Simulation summary

Task: estimate the PBE0@PBE result for a (112̄0)-oriented surface of yttrium orthoaluminate (YAlO₃) (R3̄c) (5.3 Å thin film).
Answer: calculated smallest direct gap 6.296 eV

Q: What does DFT-PBEsol give for Ge2Bi2Te5 (Cm)?
A: The energy of formation is -0.10 eV/atom.
In the lab, Ge2Bi2Te5 (P-3m1) shows a formation enthalpy of -210 kJ/mol (powder, 298 K, EMF of concentration cells).

Q: What does MACE-MPA-0 (machine-learned potential) give for NaAgPtH4 (I-4m2)?
A: The energy of formation is -0.19 eV/atom.

Task: estimate the DFT-PBE result for ScAuGa (112̄0) (P6₃mc) (4.4 Å thin film).
Answer: surface energy 1.21 J/m2